Computed values

According to r2SCAN meta-GGA, Hf3SiO (space group Cmcm) has a unit-cell parameter a of 3.430 Å, a unit-cell edge length b of 10.96 Å, a c-axis length of 8.351 Å, a D_calc of 12.26 g/cm³, an average nearest-neighbour interatomic distance of 2.345 Å and a smallest first-neighbour distance of hafnium of 2.181 Å.
At the DFT (PBEsol) level, ZnCo3Mn5Nb3 (space group P3m1) (uniaxially strained by +0.75% along [0001]) shows a unit-cell parameter a of 4.688 Å, a c-axis length of 7.735 Å, a D_calc of 8.973 g/cm³, an average nearest-neighbour interatomic distance of 2.441 Å, a smallest first-neighbour distance of zinc of 2.723 Å and a longest center-to-vertex distance in the Zn coordination polyhedron of 2.860 Å.
At the r2SCAN meta-GGA level, IrMn3 (space group P63/mmc) (at a pressure of 2 GPa) shows a unit-cell parameter a of 5.117 Å, a c-axis length of 3.995 Å, a D_calc of 13.09 g/cm³, an average nearest-neighbour interatomic distance of 2.430 Å and an average of the 12 shortest interatomic distances from the Ir site of 2.551 Å. In experiments on IrMn3 (L12 (AuCu3 type), Pm-3m) at ambient pressure, the density is 11070 kg/m³.
According to r2SCAN meta-GGA, molybdenum triboride (space group R-3m) has a unit-cell parameter a of 5.209 Å, a c-axis length of 9.362 Å, a D_calc of 5.815 g/cm³ and an average nearest-neighbour interatomic distance of 1.872 Å.
At the HSE06+D3 level, sulfurous anhydride (space group Aea2) (uniaxially strained by +1.6% along [100]) shows a unit-cell parameter a of 6.197 Å, a unit-cell edge length b of 5.922 Å, a D_calc of 1.854 g/cm³, an average nearest-neighbour interatomic distance of 1.423 Å, a smallest first-neighbour distance of oxygen of 1.423 Å and a longest center-to-vertex distance in the O coordination polyhedron of 1.423 Å. Experiment gives SO2 (Aea2) a = 6.07, b = 5.94, c = 6.14 Å (143 K, diffraction, on the paper's own axes). Experiment gives unstrained SO2 (phase not stated) a density of 1.928 g/cm³ (82 K).
According to r2SCAN meta-GGA, Sn2In6Ag2AuCu5 (space group Fmm2) ((010) in-plane biaxial strain of +1.2%) has a unit-cell parameter a of 7.306 Å, a unit-cell edge length b of 8.341 Å, a c-axis length of 20.28 Å, a D_calc of 8.905 g/cm³, an average nearest-neighbour interatomic distance of 2.677 Å and a smallest first-neighbour distance of silver of 2.673 Å.
At the DFT (PBEsol) level, manganese tetraboride (space group Immm) shows a unit-cell parameter a of 2.932 Å, a unit-cell edge length b of 4.589 Å, a c-axis length of 5.347 Å, a D_calc of 4.532 g/cm³, an average nearest-neighbour interatomic distance of 1.773 Å and a smallest first-neighbour distance of boron of 1.705 Å. Experimentally, MnB4 (monoclinic) has a density of 4.45 g/cm³ (theoretical density).
According to DFT (PBEsol), WCo2Pt (space group I-4m2) (spins ferromagnetic) has a unit-cell parameter a of 3.654 Å, a c-axis length of 7.554 Å, a D_calc of 16.36 g/cm³ and an average nearest-neighbour interatomic distance of 2.584 Å.
At the HSE06 hybrid DFT level, Al4SrBaS4Se4 (space group C222) shows a unit-cell parameter a of 6.083 Å, a unit-cell edge length b of 11.02 Å, a c-axis length of 11.08 Å, a D_calc of 3.474 g/cm³ and an average nearest-neighbour interatomic distance of 2.436 Å.
According to HSE06 hybrid DFT, rock-salt lead monotelluride (space group Fm-3m) has a unit-cell parameter a of 6.517 Å, a D_calc of 8.033 g/cm³, an average nearest-neighbour interatomic distance of 3.259 Å, a smallest first-neighbour distance of lead of 3.259 Å and a longest center-to-vertex distance in the Pb coordination polyhedron of 3.259 Å. As measured, it has a = 6.44 Å (300 K) and a density of 8.2 g/cm³ (altaite).
According to r2SCAN meta-GGA, Pb3Ba (space group R-3m) ((0001) in-plane biaxial strain of -1.6%) has a unit-cell parameter a of 7.303 Å, a c-axis length of 26.06 Å, a D_calc of 9.421 g/cm³, an average nearest-neighbour interatomic distance of 3.375 Å, a smallest first-neighbour distance of lead of 3.176 Å and a longest center-to-vertex distance in the Pb coordination polyhedron of 4.127 Å. Experimentally, unstrained Pb3Ba (Mg3In type, R-3m) has a density of 9.62 g/cm³ (single crystal, X-ray density, single-crystal X-ray diffraction). Experimentally, unstrained Pb3Ba (hR9, R-3m) has a = 7.287, c = 25.77 Å.
According to r2SCAN meta-GGA, CdHg4Se2Te3 (space group R3m) has a unit-cell parameter a of 4.540 Å, a c-axis length of 55.49 Å, a D_calc of 7.321 g/cm³ and an average nearest-neighbour interatomic distance of 2.758 Å.
At the HSE06 hybrid DFT level, Sr2Ca2SiGe (space group P-4m2) shows a unit-cell parameter a of 5.252 Å, a c-axis length of 7.421 Å, a D_calc of 2.888 g/cm³, an average nearest-neighbour interatomic distance of 3.212 Å, a smallest first-neighbour distance of calcium of 3.210 Å and a longest center-to-vertex distance in the Ca coordination polyhedron of 3.221 Å.
According to r2SCAN meta-GGA, UCdO4 (space group Cmmm) has a unit-cell parameter a of 6.871 Å, a unit-cell edge length b of 7.059 Å, a c-axis length of 3.526 Å, a D_calc of 8.047 g/cm³, an average nearest-neighbour interatomic distance of 2.073 Å and a smallest first-neighbour distance of uranium of 1.944 Å. Measurements on it find a = 6.849 Å (X-ray powder diffraction, on the paper's own axes).
According to r2SCAN meta-GGA, GaIn3N2Sb2 (space group Pm) (-1.2% uniaxial strain along [001]) has a unit-cell parameter a of 5.824 Å, a unit-cell edge length b of 3.271 Å, a c-axis length of 8.858 Å, a D_calc of 6.751 g/cm³, an average nearest-neighbour interatomic distance of 2.267 Å and a smallest first-neighbour distance of gallium of 1.959 Å.
According to DFT (PBEsol), FeCoPtNi (space group Pmmm) (-1% biaxial strain in the (001) plane) has a unit-cell parameter a of 3.547 Å, a unit-cell edge length b of 3.572 Å, a c-axis length of 3.722 Å, a D_calc of 12.98 g/cm³, an average nearest-neighbour interatomic distance of 2.517 Å and a smallest first-neighbour distance of iron of 2.517 Å.
At the HSE06 hybrid DFT level, Pb4Ga4GeS12 (space group P-421c) (+2.4% biaxial strain in the (001) plane) shows a unit-cell parameter a of 13.15 Å, a c-axis length of 6.160 Å, a D_calc of 4.881 g/cm³, an average nearest-neighbour interatomic distance of 2.375 Å, a smallest first-neighbour distance of lead of 2.800 Å and a longest center-to-vertex distance in the Pb coordination polyhedron of 3.749 Å. When unstrained Pb4Ga4GeS12 (tetragonal, P-421c) is measured, a = 12.673, c = 6.128 Å and the density is 5.281 g/cm³ (calculated from X-ray cell).
According to r2SCAN meta-GGA, Cu3NiCo (space group Imm2) has a unit-cell parameter a of 2.478 Å, a unit-cell edge length b of 3.621 Å, a c-axis length of 12.49 Å, a D_calc of 9.135 g/cm³, an average nearest-neighbour interatomic distance of 2.458 Å and a smallest first-neighbour distance of copper of 2.466 Å.
According to r2SCAN meta-GGA, TaAuS3 (space group Cmcm) (at a pressure of 4 GPa) has a unit-cell parameter a of 3.346 Å, a unit-cell edge length b of 14.10 Å, a c-axis length of 7.596 Å, a D_calc of 8.790 g/cm³, an average nearest-neighbour interatomic distance of 2.437 Å and a smallest first-neighbour distance of sulfur of 2.341 Å.
At the r2SCAN meta-GGA level, YPd2Sn2 (space group I4/mmm) shows a unit-cell parameter a of 4.495 Å, a c-axis length of 10.88 Å, a D_calc of 8.145 g/cm³ and an average nearest-neighbour interatomic distance of 2.789 Å.
According to r2SCAN meta-GGA, VTaNb3N5 (space group Cm) ((001) in-plane biaxial strain of +1%) has a unit-cell parameter a of 7.669 Å, a unit-cell edge length b of 2.950 Å, a c-axis length of 9.838 Å, a D_calc of 9.110 g/cm³, an average nearest-neighbour interatomic distance of 2.171 Å and a smallest first-neighbour distance of niobium of 2.114 Å.
At the r2SCAN meta-GGA level, tetragonal yttrium dicarbide (space group I4/mmm) (uniaxially strained by -1% along [110]) shows a unit-cell parameter a of 3.662 Å, a c-axis length of 6.187 Å, a D_calc of 4.520 g/cm³, an average nearest-neighbour interatomic distance of 1.678 Å, a smallest first-neighbour distance of yttrium of 2.447 Å and a longest center-to-vertex distance in the Y coordination polyhedron of 2.685 Å. Experiment gives unstrained YC2 (I4/mmm) a = 3.677, c = 6.188 Å (diffraction) and a density of 4.58 g/cm³ (X-ray density).
At the r2SCAN meta-GGA level, Ta5Nb3 (space group P4/mmm) shows a unit-cell parameter a of 3.305 Å, a c-axis length of 13.23 Å, a D_calc of 13.60 g/cm³, an average nearest-neighbour interatomic distance of 2.858 Å, a smallest first-neighbour distance of niobium of 2.856 Å and a longest center-to-vertex distance in the Nb coordination polyhedron of 2.864 Å.
According to r2SCAN meta-GGA, WYF6 (space group Fm-3m) has a unit-cell parameter a of 8.433 Å, a D_calc of 4.284 g/cm³, an average nearest-neighbour interatomic distance of 2.060 Å, a smallest first-neighbour distance of yttrium of 2.173 Å and a longest center-to-vertex distance in the Y coordination polyhedron of 2.173 Å.